Q: What does r2SCAN give for InGa2NSbAs (Cm, monoclinic)?
A: The mean distance from As to its 4 nearest neighbours is 2.521 Å.

Q: What does LAK give for TiAgNaRb2Te4 (C222, orthorhombic)?
A: The formation energy is -0.93 eV/atom.

Task: estimate the BEEF-vdW result for In2YKI2Cl4 (P1, triclinic).
Answer: formation energy -1.66 eV/atom

Task: estimate the PBEsol result for Sc2Se3 (R-3, rhombohedral).
Answer: volume 23.7 Å³/atom

Q: What does PBEsol give for GaSc3N4 (I4/mmm, tetragonal)?
A: The volume is 10.8 Å³/atom.

Task: estimate the LDA result for TaNb2P5 (Cmc21).
Answer: density of states within about 0.4 eV of the Fermi level 0.453 states/eV per atom

Task: estimate the r2SCAN result for Au3Ni (P4/mmm, tetragonal) (-4.5% biaxial strain in the (001) plane).
Answer: lattice constant a 2.793 Å, lattice constant c 7.983 Å, density 17.33 g/cm³, mean distance to the nearest neighbour 2.688 Å, shortest distance from Au to its first shell of neighbours 2.653 Å and longest distance from Au to its first shell of neighbours 2.971 Å

Q: What does HSE06 give for SrSiN2 (Cmce, orthorhombic)?
A: The calculated band gap is 3.83 eV.
In the lab, SrSiN2 (P21/c) shows an optical gap of 4.2 eV (roughly, at an unstated temperature).

Task: estimate the PBEsol result for Al5GaP3As3 (P3m1, trigonal).
Answer: bulk modulus 79 GPa

Task: estimate the HSE06 result for Zr3Ir2NiZnAl2 (Amm2).
Answer: calculated band gap 0.00 eV

Task: estimate the r²SCAN+rVV10 result for HgSe (R3m).
Answer: volume 29.3 Å³/atom
When HgSe (F-43m) is measured, the volume is 28.07 Å³/atom (diffraction).

Task: estimate the MGGAC result for Sc2InN3 (Pmmm).
Answer: calculated smallest direct gap 1.432 eV

Q: What does MACE-MPA-0 (machine-learned potential) give for CaGeN (P4/nmm, tetragonal)?
A: The volume is 16.0 Å³/atom.

Task: estimate the MACE-MPA-0 (machine-learned potential) result for Pt2Ta (I4/mmm, tetragonal).
Answer: elastic constant C44 92.85 GPa and Poisson's ratio (Hill average) 0.373

Task: estimate the PBEsol result for AlGaPSb (P-4m2, tetragonal) (at 6 GPa) (remark: without LO-TO splitting).
Answer: highest zone-center phonon 433 cm-1

Task: estimate the r2SCAN result for AlScZnSe3Te (P1, triclinic).
Answer: static dielectric constant 9.5

Task: estimate the HSE06 result for Lu2Ba3Se6 (I4/mmm, tetragonal) (remark: doubtful: it includes the strain energy of another functional's geometry).
Answer: formation energy -2.13 eV/atom

Task: estimate the r2SCAN result for GaInAs2 (Cm, monoclinic) (remark: without LO-TO splitting).
Answer: highest zone-center phonon 249 cm-1

Q: What does HSE06 give for alpha-Ta2C (P-3m1)?
A: The lowest optical phonon at the zone centre (negative if imaginary) is 135.9 cm⁻¹.

Q: What does v2-sregTM give for ZnHf4P (I422, tetragonal)?
A: The density of states within about 0.2 eV of the Fermi level is 0.806 states/eV per atom.

Task: estimate the r2SCAN result for Ga3AlLa4 (Cm, monoclinic) (+2% biaxial strain in the (001) plane, other dimensions held).
Answer: density of states within about 0.2 eV of the Fermi level 0.832 states/eV per atom, energy relative to the unstrained cell 7.525 meV/atom and mean in-plane stress, positive in tension 2.061 GPa

Q: What does DD-PBE0 give for AlGa3Sc2N6 (Cmmm, orthorhombic)?
A: The calculated band gap is 1.45 eV.

Q: What does HSE06 give for SiO2 (Ama2, orthorhombic)?
A: The density is 2.143 g/cm³, the lattice constant a is 8.356 Å, the lattice constant b is 8.848 Å, the lattice constant c is 5.039 Å and the mean distance from Si to its 4 nearest neighbours is 1.609 Å.
Experiment gives SiO2 (amorphous, quartz glass) a density of 2210 kg/m³, or 2.21 g/cm³ (293 K).

Task: estimate the evGW0@r²SCAN result for SnHgAg2S3Se (Cm, monoclinic).
Answer: calculated band gap 0.62 eV

Task: estimate the HSE06 result for L12 Rh3Ta (-1.2% uniaxial strain along [001]) (remark: without LO-TO splitting).
Answer: highest zone-center phonon 249 cm-1

Task: estimate the PBEsol+DMFT result for IrRh2Zn (Cmmm).
Answer: largest lasting moment of a d shell in the paramagnet 0.086 μB, largest instantaneous moment of a d shell 1.210 μB and mass enhancement of the quasiparticles 1.119

Task: estimate the SevenNet-l3i5 (machine-learned potential) result for cuprostibite (Cu2Sb).
Answer: volume 16.5 Å³/atom
When Cu2Sb (P4/nmm) is measured, the volume is 16.28 Å³/atom (diffraction).

Task: estimate the HSE06 result for Nb4TiTaSi4 (P4/m, tetragonal).
Answer: density of states within about 0.4 eV of the Fermi level 0.383 states/eV per atom, shear modulus (Hill average) 135.3 GPa, Young's modulus (Hill average) 333.7 GPa, highest zone-centre vibration of the computed cell 492.3 cm⁻¹, energy of mixing from TiNb2Si2 and TaNb2Si2 in the P4/mbm structure -2.201 meV/atom and Poisson's ratio (Hill average) 0.233

Q: What does PBEsol give for CsI2 (C2/m, monoclinic) (+2.25% shear strain between [010] and [100])?
A: The calculated band gap is 1.68 eV.

Q: What does LDA give for Sc4As3S (Cmmm)?
A: The volume is 18.6 Å³/atom.

Q: What does r²SCAN+D3(BJ)-ATM give for K2YO6Cl (Fm-3m) (remark: without LO-TO splitting)?
A: The highest zone-center phonon is 735 cm-1.

Task: estimate the PBEsol result for BiScKCsTe4 (P2/m, monoclinic).
Answer: longitudinal speed of sound in a polycrystal 3.096 km/s, transverse speed of sound in a polycrystal 1.751 km/s and elastic Debye temperature 176.3 K